Computed values

anosovite-type Ta3N5 | AM05 | heat of formation -1.04 eV/atom; vs observed: formation enthalpy -1.101 eV/atom (powder, high-temperature oxide melt drop solution calorimetry)
C15 ZrZn2 [Fd-3m] | PBE+D3 | atomic volume 16.1 Å^3/atom; vs observed: volume 16.86 Å³/atom (diffraction)
tetragonal KO2 [I4/mmm] | vdW-DF-cx | calculated energy band gap 0.00 eV
V5Ge3 [I4/mcm] | AM05 | heat of formation -0.45 eV/atom; vs observed: formation enthalpy -331.8 kJ/mol (tetragonal, 298 K)
rock-salt EuTe | optB86b-vdW | elastic stiffness coefficient c33 106 GPa | elastic stiffness coefficient c44 15.5 GPa | elastic stiffness coefficient c66 15.5 GPa; vs observed: C44 16.3 GPa (77.6 K)
PdCrO2 [R-3m] | DFT (r2SCAN) | binding energy per atom relative to free atoms 5.00 eV/atom
antifluorite Be2B [Fm-3m] | DFT (LDA) | elastic stiffness coefficient c33 277 GPa | elastic stiffness coefficient c44 143 GPa | elastic stiffness coefficient c66 143 GPa
Ba2YInTe5 [Cmc21] | MS2 | cell parameter a 4.554 Å | b 20.342 Å | c lattice constant 14.138 Å; vs observed: a = 4.514, b = 20.087, c = 14.093 Å (153 K, X-ray diffraction, on the paper's own axes)
B33 ZrPd | PET-MAD (a learned potential that was trained on r2SCAN), at its own relaxed structure and not DFT's | atomic volume 19.1 Å^3/atom
Ni2ZrAl [Fm-3m] | r2SCAN+rVV10 | heat of formation -0.60 eV/atom
LaFeO3 perovskite [Pnma] | DFT (r2SCAN) | heat of formation -2.77 eV/atom; vs observed: formation enthalpy -1351 kJ/mol, or -2.801 eV/atom (compiled experimental thermochemistry)
scheelite-type PbMoO4 | rVV10 | isotropic shear modulus 26.7 GPa | aggregate Young's modulus 71.6 GPa | polycrystalline Poisson's ratio ν 0.340 | elastic stiffness coefficient c11 111 GPa | elastic stiffness coefficient c12 68.8 GPa | elastic stiffness coefficient c13 54.7 GPa; vs observed: shear modulus 25.05 GPa (298 K, Hill average from single-crystal elastic constants, ultrasonic pulse), Young's modulus 66 GPa, Poisson's ratio 0.342 (298 K, Hill average from single-crystal elastic constants, ultrasonic pulse), C11 108 GPa (wulfenite, single crystal, 298 K), C12 68 GPa (ultrasound velocities), C13 52 GPa (single crystal)
orthorhombic Cr3C2 | DFT (LDA) | cell parameter a 5.379 Å | b 2.742 Å | c lattice constant 11.267 Å; vs observed: a = 5.53 Å (oP20, on the paper's own axes)
CdSb [Pbca] | r2SCAN, corrected for spin-orbit coupling | heat of formation -0.10 eV/atom; vs observed: formation enthalpy -14.4 kJ/mol (298 K)
orthorhombic TmFeO3 | revPBE | atomic volume 11.4 Å^3/atom; vs observed: volume 11.10 Å³/atom (diffraction)
BN [F-43m] | DFT (LDA) | highest zone-center phonon frequency with LO-TO splitting 1298 1/cm | LO phonon frequency at Γ 1298 1/cm; vs observed: zone-centre LO phonon 1304 cm⁻¹ (cubic, polycrystal, 300 K, Raman)